{"compound": "CdSc2Se4", "system": "sheet, two layers, parallel, Se over a deeper Se", "method": "PBE", "E_vac − E_CBM [eV]": 4.14}
{"compound": "alpha-beryllium chloride", "space_group": "Ibam, no. 72", "method": "SevenNet-0+D3(BJ) (machine-learned potential)", "volume [A^3/atom]": 22.0, "expt.": "volume = 22.58 Å³/atom (diffraction)"}